Simulation summary

Compound & Space group & System & Theory & Remark & Electron affinity (EA) [eV] & expt. \\
\hline
cesium cadmium bromide(10-10) & No. 194 & slab thickness = 6.6 Å & PBEsol & - & 2.53 & - \\
BiGe$_{2}$SbSe$_{5}$ & No. 156 & two-dimensional structure, 1 monolayer & r²SCAN+rVV10 & doubtful & 4.65 & - \\
Al$_{3}$As$_{5}$Ga$_{2}$(11-20) & No. 160 & slab thickness = 6.1 Å & PBE & - & 4.89 & - \\
zinc-blende cadmium telluride(110) & No. 216 & slab thickness = 4.7 Å & LDA & - & 3.59 & CdTe (F-43m): electron affinity 4.28 eV \\